Computed values

Ba2Ag2PBi (space group P-6m2, No. 187)
functional: PW91
remark: doubtful
density of electronic states g(E) within roughly 0.2 eV on either side of the Fermi level: 0.075 states/eV per atom

Ca2ScNbO6 (space group I4/m)
functional: PBE
calculated density: 4.131 g/cm3
average nearest-neighbor distance: 2.094 angstrom
cell length a: 5.585 angstrom
c: 8.094 angstrom
mean Ca-site bond distance (CN = 12): 2.835 angstrom

ZnSnSb2 (space group I-42d)
functional: HSEsol
calculated smallest direct gap: 0.500 eV
experiment: band gap 0.4 eV

CuGaAsBr (space group I212121), -1.5% uniaxial strain along [100]
functional: PBE
energy relative to the unstrained structure: 0.605 meV per atom
applied uniaxial stress (σ > 0 for tension): -0.498 GPa

LaAl2P (space group P6222)
functional: PBE
cell length a: 6.031 angstrom
c: 8.413 angstrom
calculated density: 4.208 g/cm3
average nearest-neighbor distance: 2.659 angstrom

AuCuAl4 (space group Cccm)
functional: PBEsol
longest Cu–neighbour distance in the first coordination sphere: 2.653 angstrom

Hf2Pb2N3F3 (space group Pmmm, No. 47), at 8 GPa
functional: r2SCAN+rVV10
V/N: 13.9 Å3/atom

Al5Mo3 (space group P4/mmm, No. 123)
functional: MACE-MPA-0 (machine-learned potential)
V/N: 15.1 Å3/atom

C (space group Fd-3m)
functional: HSE06@PBE
calculated E_gap: 5.27 eV
experiment: band gap 5.45 eV (diamond, 298 K)

SnPbBa2O6 (space group P4/mmm, No. 123)
functional: r2SCAN
cell length a: 5.963 angstrom
c: 4.215 angstrom
calculated density: 7.718 g/cm3
average nearest-neighbor distance: 2.256 angstrom

PtRh2Al3 (space group Cmmm)
functional: WC
calculated E_gap: 0.00 eV

Al2GaP2N (space group Imm2, No. 44)
functional: vdW-DF
V/N: 17.9 Å3/atom

Cr3CoO6 (space group Pc)
functional: PBE+U
cell length a: 5.392 angstrom
b: 5.001 angstrom
c: 7.355 angstrom
lattice angle β of the conventional cell: 95.80 degrees

Y2GaN3 (space group P3m1, No. 156)
functional: PET-OMAD-S (machine-learned potential)
VRH shear modulus G: 31.53 GPa
E_Hill: 87.09 GPa
second-order elastic constant C11: 166.4 GPa
second-order elastic constant C12: 117.1 GPa
second-order elastic constant C13: 103.3 GPa
second-order elastic constant C33: 134.8 GPa

GeSSe, sheet, +1% biaxial strain in its plane
functional: HSE06
calculated E_gap: 0.86 eV

ordered W0.5Mo0.5S2, freestanding sheet, in-plane ε_xx = ε_yy = +0.75%
functional: HSEsol
E_vac − E_VBM: 6.30 eV

Cu2FeWSb2 (space group P4mm, No. 99)
functional: PBEsol
cell length a: 3.613 angstrom
c: 7.293 angstrom
calculated density: 10.64 g/cm3
average nearest-neighbor distance: 2.565 angstrom
shortest Cu–X distance (X in the first shell): 2.496 angstrom
longest Cu–neighbour distance in the first coordination sphere: 2.611 angstrom

NiTi3Si4 (space group Pm, No. 6), biaxially strained by +2% in the (001) plane
functional: PBE
V/N: 14.3 Å3/atom

TiSiC2 (space group P3m1), -2.4% uniaxial strain along [1-100]
functional: HSE06
calculated E_gap: 1.51 eV

Mo2NbSe4 (space group C2/m, No. 12), under uniaxial strain of +3% in the [001] direction
functional: r2SCAN
calculated E_gap: 0.00 eV

K2TaSbO6 (space group P4/mmm)
functional: HSE06@PBE
calculated smallest direct gap: 2.607 eV

3C-SiC (space group F-43m), at 10 GPa
functional: PET-MAD-S 1.6 (machine-learned potential)
V/N: 9.9 Å3/atom
experiment: SiC (F-43m) at ambient pressure: volume 10.35 Å³/atom (diffraction)

Co9TiTa2 (space group P-3m1, No. 164)
functional: PBE
heat of formation: -0.24 eV atom⁻¹

AlHf4N3 (space group P6_3/mmc, No. 194)
functional: PET-MAD-S 1.6 (machine-learned potential)
compression modulus: 179 GPa

NiAg3 (space group P4/mmm), -1% uniaxial strain along [110]
functional: LAK
mean Fermi speed: 6.083 10⁵ m/s

zinkosite (zinc sulfate), under uniaxial strain of +1.6% in the [010] direction
functional: HSE06@PBE
calculated E_gap: 6.13 eV

In2BSb3 (space group Imm2, No. 44), under uniaxial strain of -2.4% in the [001] direction
functional: PBE+D3(BJ)
density of electronic states g(E) within roughly 0.2 eV on either side of the Fermi level: 0.084 states/eV per atom
energy relative to the unstrained structure: 2.830 meV per atom
applied uniaxial stress (σ > 0 for tension): -1.308 GPa

ordered In0.5Al0.5P0.5As0.5 (space group Pmm2, No. 25), under uniaxial strain of +1% in the [100] direction
functional: PBE
hole eff. mass (directional harmonic avg.): 0.188 mₑ

Mn3Fe2 (space group I4/mmm, No. 139)
functional: PBEsol
remark: not the ground state
density of electronic states g(E) within roughly 0.2 eV on either side of the Fermi level: 1.180 states/eV per atom
spin polarization near E_F: 48.17 %
maximum local spin moment: 2.174 μB

marcasite-type iron diselenide, under uniaxial strain of +3% in the [001] direction
functional: PBE
remark: doubtful
wavenumber of the lowest-lying optical phonon at the Brillouin zone centre (negative if imaginary): 145.1 1/cm

TiSnHf2O8 (space group I-42m, No. 121)
functional: MACE-MPA-0+D3(BJ) (machine-learned potential)
wavenumber of the lowest-lying optical phonon at the Brillouin zone centre (negative if imaginary): 75.04 1/cm

AgMn (space group Pm-3m, No. 221)
functional: SevenNet-l3i5 (machine-learned potential)
remark: not the ground state
heat of formation: 0.27 eV atom⁻¹